Computed values

crystal  symmetry  case  experimental value  method  remark  result
FeMnSr2O6  Fm-3m, #225  -  -  r²SCAN+U  -  ΔE_f -2.37 eV/atom
Ni2Mn2Sb  P3m1, #156  -  -  DFT-r2SCAN  -  average volume per atom 15.3 Å³/atom
In3Ni2Li3  I-42d, #122  NM calculation  -  DFT-r2SCAN  -  average volume per atom 15.5 Å³/atom
RbS  Pbam, #55  -  RbS (R-3m): volume = 39.38 Å³/atom (diffraction)  r²SCAN+rVV10  -  average volume per atom 28.7 Å³/atom
KF3  I41/amd, #141  -  -  DFT-r2SCAN  -  net magnetic moment μ 0.00 μB/atom
TlSrBa2  I4/m, #87  -  -  r²SCAN+rVV10  -  ΔE_f -0.30 eV/atom
HoSeF  P4/nmm  compare: structure  -  DFT-PBE  4f levels left out  equilibrium volume V_0 (GGA-PBE) 17.66 Å³/atom; GGA-PBE formation energy E_form -2.843 eV/atom
TiMnBa2O6  R-3m, #166  -  -  DFT-r2SCAN  -  mass density 6.03 g/cm^3; energy above the convex hull of competing phases 36 meV per atom; cohesion energy 5.88 eV/atom
SnKAs  P63mc, #186  -  -  DFT-HSE06  -  calculated minimum direct band gap 0.80 eV
Ce3Pd4Si4  Immm  -  -  DFT-r2SCAN  -  average volume per atom 19.8 Å³/atom
VTaC2  R-3m, #166  -  -  r²SCAN+rVV10  -  ΔE_f -0.61 eV/atom
PtGeTe  Pca21, #29  -  -  r²SCAN+rVV10  -  average volume per atom 20.6 Å³/atom
NiBaC2  Amm2, #38  -  -  r²SCAN+rVV10  -  average volume per atom 15.6 Å³/atom
BiCuYb  P63mc, #186  -  -  DFT-r2SCAN  -  mass density 10.67 g/cm^3; energy above the convex hull of competing phases 58 meV per atom; cohesion energy 3.29 eV/atom; DOS at E_F 0.18 per eV per atom
CrLi3H5  P4/mbm, #127  -  -  DFT-r2SCAN  -  maximum local moment m_max 1.48 μB; magnetisation μ_0M 0.00 T; magnitude of the spin polarisation P at the Fermi energy 0.0 %; energetic preference for ferromagnetism over the lowest-lying alternative ordering -1 meV per magnetic atom
Fe2Ca7O10  R-3m, #166  -  -  DFT-r2SCAN  -  average volume per atom 13.2 Å³/atom
calcite-type magnesium carbonate  -  -  cohesive energy = 2707.7 kJ/mol (298 K)  diffusion Monte Carlo on cohesion (with LDA's fixed nodes)  -  cohesive energy E_coh from diffusion quantum Monte Carlo 5.68 eV/atom
TaAlCaO5  C2/c, #15  -  -  DFT-r2SCAN  -  net magnetic moment μ 0.00 μB/atom
Ni2Sr7O12  R32, #155  -  -  r²SCAN+U  -  average volume per atom 14.4 Å³/atom
Mn3Si4O12  P4/nbm, #125  -  -  r²SCAN+U+rVV10  -  net magnetic moment μ 0.00 μB/atom
TaTiTe4  P63/mmc, #194  -  -  r²SCAN+rVV10  -  mass density 7.51 g/cm^3; energy above the convex hull of competing phases 14 meV per atom; cohesion energy 4.49 eV/atom; DOS at E_F 0.45 per eV per atom
orthorhombic Cu2BaS2  -  -  -  DFT-r2SCAN  -  mass density 5.67 g/cm^3; energy above the convex hull of competing phases 3 meV per atom; cohesion energy 4.27 eV/atom
PtUAs  P63/mmc, #194  element: H  -  DFT-r2SCAN  -  mean binding energy of hydrogen atoms occupying interstitial voids 0.16 eV/atom; volume expansion upon H insertion 1.5 %; hydrogen atoms accommodated per host formula unit 0.5
CoCrO4 (cobalt chromate)  Cmcm, #63  -  -  DFT-PBE  -  net magnetic moment μ 0.00 μB/atom